{"compound": "gamma-GaSe", "method": "TASK", "calculated largest gap near EF [eV]": 2.342, "calculated electronic gap between occupied and empty levels [eV]": 2.342, "lab value": "band gap = 2.0 eV"}
{"compound": "SrZnSbF", "space_group": "P4/nmm", "system": "neutral V_F defect, supercell size: 32 atoms", "method": "r2SCAN+D3(BJ)-ATM", "remark": "doubtful: the moment doesn't fit the electron count, so bands are partly filled on this k-mesh", "total spin moment per cell [μB]": 0.778, "largest local spin magnetic moment μ_spin [μB]": 0.024}